At the revTPSS level, a two-dimensional (2D) nanosheet of magnesium iodide shows an electron affinity of 2.66 eV.
According to GGA-PBE, a two-dimensional (2D) nanosheet of 2H-tungsten disulfide (N = 2 layers) has an electron affinity of 3.90 eV. Measurements on WS2 (R3m) find an electron affinity of 3.62 eV (film, 1 layer, inverse photoemission with UPS).